DFT results

Task: estimate the DFT-PBEsol result for the (001) surface of Ni3Al4 [C2/m] (13.5 Å film).
Answer: surface energy per unit area 1.63 J/m^2

Q: What does HSE06@PBE give for a (11-20)-oriented Zn2PI surface [#160] (6.0-Å-thick slab)?
A: The VBM depth below vacuum is 6.16 eV.

Q: What does DFT (LDA) give for MoSSe [#62]?
A: The computed minimum direct energy gap is 1.315 eV.

Task: estimate the DFT-PBEsol result for H substituting for O (site 5 of 7) in Re3MoO12 [Cmmm] (8.33% H) (remark: doubtful).
Answer: mean density of states in a window of roughly ±0.4 eV centred on E_F 0.308 states/eV per atom

Q: What does DFT-PBE give for a (11-20)-oriented SnCdTe2 surface [#166] (6.5-Å-thick slab)?
A: The mean density of states in a window of roughly ±0.2 eV centred on E_F is 0.330 states/eV per atom.

Q: What does PET-MAD-S 1.6 (machine-learned potential) give for PtCoOSe [#160]?
A: The elastic modulus C44 is 53.79 GPa.

Task: estimate the DFT (r2SCAN) result for the (11-20) surface of ferroelectric LiNbO3 [R3c] (5.1 Å film).
Answer: VBM depth below vacuum 6.61 eV

Task: estimate the DFT-PBE result for the (0001) surface of beta-Ge3N4 [P63/m] (7.8 Å film).
Answer: VBM depth below vacuum 5.93 eV

Q: What does PET-OMat-S (machine-learned potential) give for a neutral missing Cr atom in TiCrC2 [#166] (pure-element reservoirs, 28-atom supercell)?
A: The E_form is 4.39 eV.

Task: estimate the MACE-MPA-0+D3(BJ) (machine-learned potential) result for Y6TaNbO14 [C2/m].
Answer: formation enthalpy -3.57 eV atom⁻¹

Task: estimate the SevenNet-0 (machine-learned potential) result for the (001) surface of pyrite-type RuS2 [Pa-3] (8.4 Å film).
Answer: surface energy per unit area 0.49 J/m^2

Q: What does DFT-PBE give for ordered ZnSn0.25Ge0.25Si0.5N2 [#1]?
A: The directionally averaged hole effective mass (harmonic mean) is 0.625 m₀ and the enthalpy of mixing ΔH_mix from the Pc end members Zn2GeSiN4 and Zn2SnSiN4 is 0.900 meV atom⁻¹.

Task: estimate the DFT-PBE result for a (010)-oriented FeNiB2 surface [#31] (5.1-Å-thick slab).
Answer: WF 4.38 eV

Q: What does DFT-PBEsol give for an In substitutional on Li in NaLiHg [#187] (1 in every 12 substituted) (remark: doubtful: it includes the strain energy of another functional's geometry)?
A: The substitutional energy is -0.15 eV.

Experimentally, In5P3As2 (alloy, F-43m) has a band gap of 0.93 eV (film, 4 K, photoluminescence).
Q: What does DFT-PBE give for the (010) surface of In5P3As2 [Cm] (6.4 Å film)?
A: The computed minimum direct energy gap is 0.922 eV.

Task: estimate the optB88-vdW result for TiMoN [#109].
Answer: mean density of states in a window of roughly ±0.2 eV centred on E_F 0.766 states/eV per atom

Q: What does MACE-MPA-0 (machine-learned potential) give for a Nb substitutional on Ta in TaMoS2Se2 [#187] (1 in every 4 substituted) (remark: doubtful: it includes the strain energy of another functional's geometry)?
A: The substitutional energy is -0.08 eV.

Q: What does DFT-PBE give for ordered PtSSe0.5Te0.5 [#8]?
A: The mean density of states in a window of roughly ±0.2 eV centred on E_F is 0.223 states/eV per atom.

Q: What does PBE+D3(BJ) give for Ga3Te2Se [C2/m]?
A: The volume is 28.1 Å3/atom.

Task: estimate the DFT-PBE result for Co4CuSi7 [#215].
Answer: volume 13.0 Å3/atom

Task: estimate the MS2 result for an I substitutional on Te in a sheet of WTe2 (+2% in-plane biaxial strain, 12.5% I doping).
Answer: computed largest gap near E_F 0.551 eV and computed ε(lowest unoccupied) − ε(highest occupied) 0.000 eV

Q: What does DFT (LDA) give for antiperovskite Ca3GeN?
A: The bulk modulus B is 66 GPa.

Task: estimate the MS2 result for a (010)-oriented ordered Sn0.25Ge0.75Te surface [#8] (6.3-Å-thick slab).
Answer: VBM depth below vacuum 4.69 eV

Task: estimate the SevenNet-l3i5+D3(BJ) (machine-learned potential) result for Zn2PBr [#156].
Answer: volume 23.4 Å3/atom

Q: What does DFT-PBEsol give for Rb2MoAgCl6 [#225]?
A: The cell parameter a is 10.13 angstrom.

Task: estimate the DFT-PBEsol result for a neutral Br self-interstitial in rock-salt AgBr (Ag-rich case, periodic cell with 32 atoms) (remark: doubtful: it includes the strain energy of another functional's geometry).
Answer: E_form 0.75 eV

Measurements on bulk MgGeO3 (Pbca) find an optical gap of 5.68 eV (polycrystal, 295 K, diffuse reflectance).
Task: estimate the DFT-PBEsol result for a (001)-oriented perovskite MgGeO3 surface (5.0-Å-thick slab).
Answer: computed minimum direct energy gap 2.451 eV

Q: What does DFT-PBEsol give for the (001) surface of C49 TiSi2 [Cmcm] (5.3 Å film)?
A: The surface energy per unit area is 1.93 J/m^2.

As measured, La3Si2 (P4/mbm) has a = 7.87, c = 4.5 Å and a density of 5.633 g/cm³ (X-ray).
Q: What does DFT-PBEsol give for La3Si2 [#127]?
A: The cell parameter a is 7.830 angstrom, the c-axis lattice parameter is 4.367 angstrom, the volumetric mass density is 5.866 g/cm^3, the average distance from each atom to its closest neighbor is 2.874 angstrom and the mean nearest-neighbour (NN) distance of lanthanum for a coordination number of 4 is 3.172 angstrom.

Task: estimate the rSCAN result for a neutral Li-on-Ti antisite defect in Li2TiSiO5 [#129] (pure-element reservoirs, 36-atom supercell) (remark: doubtful: it includes the strain energy of another functional's geometry).
Answer: E_form 11.09 eV

Q: What does DFT-PBE give for a (11-20)-oriented ordered NiP0.5As0.5 surface [#187] (7.0-Å-thick slab)?
A: The WF is 4.87 eV.

Q: What does r2SCAN+D3(BJ) give for a sheet of BiTeCl [#186] (3-layer) (remark: doubtful)?
A: The VBM depth below vacuum is 7.09 eV.